DFT results

Calculations on YSi2 [P6/mmm] with LDA yield a volume per atom of 18 Å^3/atom. In the lab, YSi2 (P6/mmm) shows a volume of 17.71 Å³/atom (diffraction).